DFT results

With r²SCAN+rVV10, we obtain for Na2ZnGe2S6 (Cc) a cohesive energy per atom of 3.62 eV per atom.

With r²SCAN+rVV10, we obtain for K3YF6 (P21/c) a unit-cell parameter a of 6.244 angstrom, a b of 6.542 angstrom, a lattice parameter c of 10.684 angstrom and an angle β between lattice vectors a and c of 124.03 degrees. As measured, K3YF6 (P21/c) has a = 6.338, b = 6.543 Å (single crystal, single-crystal X-ray diffraction, on the paper's own axes).

Calculations on gamma-CuBr with PBE yield an atomic volume of 23.4 Å³/atom. Measurements on it find a volume of 23.03 Å³/atom (diffraction).

Calculations on MnGa4 (Im-3m) with r²SCAN+rVV10 yield an E_form of -0.14 eV per atom.

With HSE06, corrected for spin-orbit coupling, we obtain for γ'-Bi2MoO6 an E_form of -1.45 eV per atom.

With LDA, Reuss's bound, as under hydrostatic pressure, we obtain for delafossite CoPdO2 (R-3m) a bulk modulus B0 of 249 GPa. In experiments on it, the bulk modulus is 224 GPa (3-layer polytype, powder, high-pressure XRD to 10 GPa).

With r²SCAN0, we obtain for BaTiSi3O9 (P-6c2) an elastic tensor component C33 of 239 GPa, an elastic tensor component C44 of 63.2 GPa and an elastic tensor component C66 of 68.0 GPa.

Calculations on LaAu (Pnma) with revTPSS yield an E_form of -0.72 eV per atom.